DFT results

Task: estimate the DFT-r2SCAN result for Ba4Ru3O10 [Cmce].
Answer: elastic stiffness constant C66 44.0 GPa

Task: estimate the DFT-r2SCAN result for wurtzite InN [P63mc].
Answer: elastic stiffness constant C66 57.1 GPa
When InN (P63mc) is measured, the C66 is 58 GPa (film, grazing-incidence inelastic x-ray scattering).